DFT results

optB88-vdW run on 2H-tungsten ditelluride finished: incompressibility = 39 GPa
LDA run on monoclinic IrCo4Ni2 (Cm), +5.4% shear strain between [100] and [010] finished: magnetic moment per atom = 0.95 μB/atom
PBEsol run on monoclinic Sc2AlGaO6 (Cm) finished: lattice parameter a = 11.75 Å, b lattice parameter = 3.051 Å, cell parameter along the c axis = 6.354 Å, calculated density = 4.306 g/cm^3, mean nearest-neighbour distance = 1.921 Å, β (conventional cell) = 106.8 °
PBEsol run on monoclinic Mg2InAl3O8 (Cm), -0.8% biaxial strain in the (100) plane finished: cell volume per atom = 10.4 A^3/atom
PBE run on orthorhombic GeSi2O6 (C222) (remark: without LO-TO splitting) finished: maximum zone-center phonon frequency (no LO-TO splitting) = 1138 cm^-1
LAK run on cubic perovskite GeTiO3 (remark: without LO-TO splitting) finished: maximum zone-center phonon frequency (no LO-TO splitting) = 556 cm^-1
Stillinger-Weber (force field) run on zinc-blende ZnS (F-43m) (remark: without LO-TO splitting) finished: maximum zone-center phonon frequency (no LO-TO splitting) = 473 cm^-1; vs experimental value: highest zone-centre phonon 277 cm⁻¹ (Raman scattering at room temperature)
PBE+D3(BJ)-ATM run on sulvanite copper niobium selenide (P-43m) finished: wavenumber of the lowest-lying optical phonon at the Brillouin zone centre (negative if imaginary) = 72.00 cm^-1, one-third of the trace of the high-frequency dielectric tensor = 7.968
PBE run on rhombohedral Mg3ZnO4 (R-3m) finished: hole effective mass mh* harmonically averaged over directions = 1.117 m_0
PBEsol run on NaTiV2O6 (Cm) finished: largest on-site spin moment = 1.131 μB
PET-MAD-S 1.6 (machine-learned potential) run on orthorhombic HfSnSe4 (Cmmm) finished: cell volume per atom = 26.5 A^3/atom
LDA run on monoclinic SnHfSiO6 (P2), -3% uniaxial strain along [010] finished: cell volume per atom = 19.6 A^3/atom